Computed values

[DFT-r2SCAN] c-boron nitride: net magnetic moment μ = 0.00 μB/atom
[DFT-r2SCAN] ZrNbSe [P4/nmm]: net magnetic moment μ = 0.00 μB/atom
[r2SCAN+rVV10] PbSb2O4 [C2/m]: net magnetic moment μ = 0.00 μB/atom
[DFT-r2SCAN] potassium peroxodicarbonate [C2]: net magnetic moment μ = 0.00 μB/atom
[r2SCAN+D4] DyOBr [P4/nmm] (remark: 4f moments left out): net magnetic moment μ = 0.00 μB/atom [observed: saturation moment per atom = 3.067 μB (tetragonal layered, DyOCl-type, single crystal, in a saturating field, 2 K, isothermal magnetisation)]
[r2SCAN+rVV10] Rb2Ga12Se13 [P-6]: net magnetic moment μ = 0.00 μB/atom
[r2SCAN+D4] Hf2GeN2I4 [Pm]: net magnetic moment μ = 0.00 μB/atom
[DFT-r2SCAN] Ba3Nb10O20 [P2/m]: net magnetic moment μ = 0.00 μB/atom
[r2SCAN+D4] Ag3ICl4 [C2/m]: net magnetic moment μ = 0.00 μB/atom
[DFT-r2SCAN] Be5Zn [F-43m]: net magnetic moment μ = 0.00 μB/atom
[DFT-r2SCAN] Ac2RhTl4In4 [P4/mmm]: net magnetic moment μ = 0.00 μB/atom
[r2SCAN+rVV10] KCoTiO4 [P21/m]: net magnetic moment μ = 0.00 μB/atom